r2SCAN meta-GGA predicts that AsIn3Sb2 (Imm2) (remark: without LO-TO splitting) has an ω_max(Γ) of 209 1/cm.
r2SCAN meta-GGA predicts that CaCd2Sr (Amm2) has an electronic DOS in a window of about ±0.2 eV centered on the Fermi energy of 0.840 states/eV per atom, an avg. Fermi velocity v_F of 4.401 10⁵ m/s, an isotropically averaged Drude plasma energy of 4.254 eV and a ρ_0λ averaged over transport directions of 15.48 10⁻¹⁶ Ω m².
rVV10 predicts that Sc4SSe3Te2 (R3m) has a volume per atom of 26 Å^3/atom.
PBEsol+DMFT gives KNi2Se2 (I4/mmm) a maximum long-time d-shell magnetic moment in the paramagnetic phase of 0.255 Bohr magnetons, a largest instantaneous d-electron local moment of 1.053 Bohr magnetons and an effective mass enhancement of 1.735.
MACE-MPA-0+D3(BJ) (machine-learned potential) predicts that AsBiCa2K2 (P4mm) (remark: without LO-TO splitting) has an ω_max(Γ) of 199 1/cm.
rSCAN gives C2Si3Sn (Cm) an electronic DOS in a window of about ±0.4 eV centered on the Fermi energy of 0.072 states/eV per atom.
r2SCAN meta-GGA predicts that CaCuSi3 (I4mm) (on the lattice of CaPtSi3) has a ρ(300 K) of 17 μΩ·cm.
DFT-LDA gives C2CoN2S2 (C2/m) a highest spin magnetic moment among all atomic sites of 0.692 Bohr magnetons. Experiment gives C2CoN2S2 (C2/m) an ordered moment of 3.02 μB (for Co, 1.5 K, neutron powder diffraction).
rVV10 gives Nb2S2Se4Sn (P3m1) a volume per atom of 23 Å^3/atom.
r2SCAN meta-GGA predicts that AgAlMg2Te4 (I-42m) (at 1.5 GPa) has a lowest zone-centre optic mode frequency (negative when imaginary) of 36.63 1/cm.
GGA-PBEsol gives HfPt4 (I4/m) an incompressibility of 251 GPa.
revTPSS gives Mg4SnSb (P4/mmm) (remark: doubtful) an electronic DOS in a window of about ±0.2 eV centered on the Fermi energy of 0.369 states/eV per atom.
r2SCAN meta-GGA predicts that GaPdSc (P-6m2) has a ρλ perpendicular to the c-axis of 15.02 10⁻¹⁶ Ω m² and a ρλ figure of merit for c-axis transport of 9.351 10⁻¹⁶ Ω m².
PET-OMat-S (machine-learned potential) gives As6Hf4PbSi (I-42m) a lowest zone-centre optic mode frequency (negative when imaginary) of 54.74 1/cm.
optB86b-vdW gives Al5Ir2Rh3 (P4/mmm) an electronic DOS in a window of about ±0.2 eV centered on the Fermi energy of 0.265 states/eV per atom.
GGA-PBEsol gives MoTi3 (Immm) (remark: without LO-TO splitting) an ω_max(Γ) of 242 1/cm.
GGA-PBEsol predicts that Mo3Nb2Ta (Cmm2) has a lowest zone-centre optic mode frequency (negative when imaginary) of 62.95 1/cm, a dimensionless electron–phonon coupling λ_el-ph of 0.428 and an electronic mean free path at room temperature of 9.911 nm.
r2SCAN meta-GGA predicts that AgRbSeTe2 (C2/c) has an electronic DOS in a window of about ±0.2 eV centered on the Fermi energy of 0.142 states/eV per atom.
r2SCAN meta-GGA predicts that STe4Zn5 (Imm2) has a lowest zone-centre optic mode frequency (negative when imaginary) of 45.35 1/cm, a lattice thermal conductivity (κ_xx + κ_yy + κ_zz)/3 at room temperature of 8.441 W/m·K and an orientation-averaged phonon thermal conductivity at room temperature for isotopically pure material of 8.693 W/m·K.
PET-OMAD-S (machine-learned potential) gives V2AlC (R3m) (remark: without LO-TO splitting) an ω_max(Γ) of 724 1/cm.
optB88-vdW gives rock-salt InSe (Fm-3m) (+0.75% biaxial strain in the (001) plane) (remark: doubtful: the k-mesh, or the interpolation on it, may be too coarse) a volume per atom of 27 Å^3/atom.
r2SCAN meta-GGA predicts that Pb2CdSnTe4 (P4mm) (-1.6% biaxial strain in the (110) plane) has a lattice parameter a of 4.505 Å, a lattice constant c of 12.50 Å, a crystallographic density D_x of 7.566 g cm⁻³, an average nearest-neighbor distance of 3.047 Å, a shortest Pb nearest-neighbour distance of 3.138 Å and a longest Pb–neighbour distance in the first coordination sphere of 3.303 Å.
GGA-PBEsol predicts that Al2MgSSeTe2 (P1) has an incompressibility of 34 GPa.
GGA-PBEsol gives AgPt8 (I4/mmm) an incompressibility of 266 GPa.
GGA-PBEsol gives Cs2RbWO3F3 (R3) a conduction-band effective mass of 2.98 mₑ.
CHGNet 0.3.0 (machine-learned potential) gives AgCuS4SnZn (I-4) a volume per atom of 22 Å^3/atom.
HSE06 hybrid DFT predicts that ErP2Ti2Zr (I4mm) has a magnetic moment per atom of 0.7 Bohr magnetons per atom.
HSE06 hybrid DFT predicts that Mg4Zn4S7Se (P3m1) has a calculated E_g (direct) of 3.147 eV.
r²SCAN+D3(BJ) gives CaF6He2Ti (Fm-3m) a lowest zone-centre optic mode frequency (negative when imaginary) of 42.41 1/cm, a mean high-frequency relative permittivity of 2.096, a n_avg (long-wavelength limit, mean over directions) of 1.448 and a birefringence (n_e − n_o) of 0.000.
GGA-PBEsol predicts that TiZr4 (I4/m) has an elastic constant C33 of 116.8 GPa, an elastic constant C44 of 52.54 GPa, an isotropically averaged Drude plasma energy of 4.821 eV, an in-plane Drude plasma frequency of 4.837 eV, a ħω_p,c of 4.788 eV and a ρ_0λ averaged over transport directions of 8.173 10⁻¹⁶ Ω m².
GGA-PBEsol gives BaNiSn2Ge (I4mm) (on the lattice of SrNiSn2Ge) a phonon-limited basal-plane resistivity at room temperature of 18.96 μΩ·cm, a c-axis resistivity due to electron-phonon scattering at room temperature of 24.67 μΩ·cm, a dimensionless electron–phonon coupling λ_el-ph of 0.302 and an electronic mean free path at room temperature of 10.36 nm.
r²SCAN+D3(BJ) predicts that Zn5Cu4 (I4/mmm) (at 12 GPa) has a volume per atom of 11 Å^3/atom.